{"formula": "PbSi₉", "sg": "I-4m2, No. 119", "xc": "GFN1-xTB (tight binding)", "remark": "without LO-TO splitting", "top optical phonon [cm⁻¹]": 428}
{"formula": "Mo6PbS8", "sg": "R-3", "xc": "PBE", "density [g/cm³]": 5.984, "mean distance to the nearest neighbour [Å]": 2.447, "lattice constant a [Å]": 9.295, "lattice constant c [Å]": 11.56, "mean distance from the Pb site to its 2 nearest neighbours [Å]": 2.832, "measured": "density 6.18 g/cm³ (Chevrel), a = 9.198, c = 11.442 Å (diffraction)"}
{"formula": "Au2AlBC2", "sg": "P-6m2", "xc": "PBEsol", "density [g/cm³]": 10.27, "mean distance to the nearest neighbour [Å]": 2.126, "lattice constant a [Å]": 3.068, "lattice constant c [Å]": 9.045, "mean distance from the Au site to its 18 nearest neighbours [Å]": 2.938}
{"formula": "BiSbSeTe2", "case": "sheet, -1% biaxial strain in its plane", "xc": "HSEsol", "ionization potential [eV]": 5.6}
{"formula": "HfC", "sg": "P63/mmc", "xc": "PBE", "density of states within about 0.2 eV of the Fermi level [states/eV per atom]": 0.088, "energy relative to the P63mc (form 1) structure [meV/atom]": -286.4}
{"formula": "IrCoGeSi", "sg": "P2₁, No. 4", "case": "+1.5% uniaxial deformation along [100]", "xc": "LAK", "remark": "doubtful", "density of states within about 0.2 eV of the Fermi level [states/eV per atom]": 0.214}
{"formula": "LaIn₃", "sg": "Pm-3m, No. 221", "xc": "PBE", "density of states within about 0.2 eV of the Fermi level [states/eV per atom]": 0.508, "shear modulus (Hill average) [GPa]": 27.11, "Young's modulus (Hill average) [GPa]": 68.77, "elastic constant C11 [GPa]": 82.68, "elastic constant C12 [GPa]": 32.88, "elastic constant C44 [GPa]": 28.70}
{"formula": "Mo₄SSeTe₆", "sg": "P3m1, No. 156", "case": "(10-10) plane strained biaxially by +3%, remaining dimensions unchanged", "xc": "rev-vdW-DF2", "mean in-plane stress, positive in tension [GPa]": 2.545}
{"formula": "HZO (HfZrO₄)", "sg": "P2₁/c, No. 14", "xc": "LAK", "calculated smallest direct gap [eV]": 4.399}
{"formula": "GeSiO₄", "sg": "Fmmm, No. 69", "case": "under 6 GPa", "xc": "PBE", "mean electron mass [electron masses]": 0.54}
{"formula": "Mg₃SbBi", "sg": "P3m1, No. 156", "case": "(0001) plane strained biaxially by +1.6%, remaining dimensions unchanged", "xc": "r2SCAN", "energy relative to the unstrained cell [meV/atom]": 4.748, "mean in-plane stress, positive in tension [GPa]": 1.690}
{"formula": "Mg₂Hf₃O₈", "sg": "P6₃mc, No. 186", "xc": "RPBE", "remark": "doubtful: it includes the strain energy of another functional's geometry", "energy of formation [eV per atom]": -3.0}